Computed values

[DFT-PBE] GaSc2As3 (Cmcm), at 6 GPa: lattice parameter a = 4.193 angstrom, b lattice parameter = 24.17 angstrom, lattice constant c = 5.392 angstrom, density ρ = 4.672 g cm⁻³, mean nearest-neighbour distance = 2.529 angstrom, average distance from the Sc site to its 5 nearest neighbors = 2.641 angstrom
[DFT-PBE] ordered MnS0.5Te0.5 (P-6m2, #187): total magnetic moment per atom = 0.00 μB/atom
[HSE06@PBE] indium monotelluride (P6_3/mmc, #194): calculated smallest direct gap = 0.842 eV [observed: InTe (P63/mmc): band gap = 1.8 eV (film, 2 layers, scanning tunnelling spectroscopy)]
[SCAN] Ga4C (P-43m, #215), under 4 GPa: near-Fermi-level density of states (DOS, window half-width ≈ 0.2 eV) = 0.296 states/eV per atom
[DFT-PBE] rhombohedral sodium niobate (R3c, #161), under uniaxial strain of +1.5% in the [0001] direction, other dimensions fixed: energy difference ΔE with respect to the unstrained lattice = 1.242 meV atom⁻¹, stress along the uniaxial loading direction (positive for tension) = 2.512 GPa
[PW91] iron(II) iodide, 2D sheet, biaxial in-plane strain ε = -1.2%: near-Fermi-level density of states (DOS, window half-width ≈ 0.2 eV) = 1.030 states/eV per atom, spin polarization near EF = -99.47 %, maximum atom-resolved spin moment = 3.299 μ_B, energy difference ΔE with respect to the unstrained lattice = 2.139 meV atom⁻¹, average in-plane stress (tensile positive) = -0.542 N/m
[vdW-DF-C09] ZnCdH2F2 (Cmmm, #65) (remark: doubtful): reciprocal of the direction-averaged inverse hole effective mass = 0.661 m_0
[DFT-PBEsol] NiCoZr2Si4 (Pm, #6), (001) in-plane biaxial strain of +0.75%: average volume per atom = 14.7 Å³ per atom
[MACE-MPA-0 (machine-learned potential)] SnIn2CdO6 (P-6m2, #187): average volume per atom = 14.4 Å³ per atom
[DFT (LDA)] ferroelectric LiNbO3 (R3c) (remark: without LO-TO splitting): top zone-centre optical mode = 890 cm-1 [observed: LiNbO3 (R-3): highest zone-centre phonon = 738 cm⁻¹ (powder, Raman scattering)]
[DFT-PBEsol] TaNiSi2 (P4/mmm): density ρ = 9.334 g cm⁻³, mean nearest-neighbour distance = 2.612 angstrom, lattice parameter a = 3.875 angstrom, lattice constant c = 3.505 angstrom, average distance from the Ta site to its 12 nearest neighbors = 2.655 angstrom
[mBJ] wurtzite Si0.5Ge0.5 (P6_3mc, #186): calculated E_gap = 1.08 eV [observed: Si0.5Ge0.5 (alloy, amorphous): optical gap = 1.45 eV (film, hydrogenated a-Si,Ge:H, about 50 at.% Ge, glow discharge, Tauc plot)]